monoclinic RbBaNiO₃ (No. 12) | r²SCAN+U | density 5.00 g cm⁻³ | decomposition energy (negative if stable) 33 meV atom⁻¹
Ni3S2 (R32) | DFT (r2SCAN) | G 62 GPa | modulus of elasticity 162 GPa
LiScZr2S6 (P-31m) | r²SCAN+rVV10 | calculated band gap 1.39 eV
CsAgS (P213) | DFT (r2SCAN) | density 5.15 g cm⁻³ | decomposition energy (negative if stable) 41 meV atom⁻¹ | E_coh 2.96 eV per atom
cubic Rh₂ZnSi (No. 225) | DFT (r2SCAN) | calculated band gap 0.00 eV
rock-salt ZrC | DFT (r2SCAN) | density 6.56 g cm⁻³ | decomposition energy (negative if stable) -65 meV atom⁻¹ | E_coh 7.65 eV per atom | density of states at the Fermi level 0.13 per eV per atom [experiment: density 6.63 g/cm³ (298 K), cohesive energy 7.93 eV per atom (NaCl type)]
MgNi3O4 (Pm-3m) | a Pourbaix diagram (r²SCAN+U, with tabulated energies of ions and oxides) | maximum fraction of atoms other than O and H dissolved or released as gas at pH 14 between 0.6 and 1.5 V 75 % | volume ratio of oxygen-containing solid products to the parent phase at its least stable potential between 0.6 and 1.5 V at pH 14 1.5 | maximum Pourbaix decomposition energy at pH 14 from 0.6 to 1.5 V 0.17 eV per atom
tetragonal ZrO₂ | hybrid DFT (HSE06) | calculated band gap 5.71 eV [experiment: band gap 5.8 eV (tetragonal)]